r²SCAN predicts that hexagonal TaC in P63/mmc, hexagonal (at 10 GPa) has a density of states at the Fermi level of 0.293 states/eV per atom and a mean Fermi velocity of 6.707 10⁵ m/s.
MACE-MPA-0 (machine-learned potential) gives monoclinic V2Ti2CN in Pm, monoclinic a volume of 11.8 Å³ per atom.
r²SCAN predicts that hexagonal BP in P-6m2, hexagonal (remark: doubtful: it includes the strain energy of another functional's geometry) has an energy relative to the zinc blende structure of 1457 meV/atom.
GGA-PBE gives alpha-MoSi2 in I4/mmm (-1% biaxial strain in the (110) plane) a volume of 13.3 Å³ per atom. As measured, unstrained MoSi2 (I4/mmm) has a volume of 13.42 Å³/atom (diffraction).
r2SCAN+D3(BJ) predicts that NbW2MoS5Te3 in Pm (-3% biaxial strain in the (001) plane) has a volume of 20.1 Å³ per atom.
GGA-PBE predicts that Na2La2Si3O10 in I4/mmm has a hole mass (harmonic mean over directions) of 1.293 m_e.
PBE0@PBE gives a sheet of MoSSe (remark: doubtful) an electron affinity of 3.62 eV.
LDA gives rhombohedral LaY2ScO6 in R3, rhombohedral (under uniaxial strain of +1% in the [11-20] direction) a calculated smallest direct gap of 4.319 eV.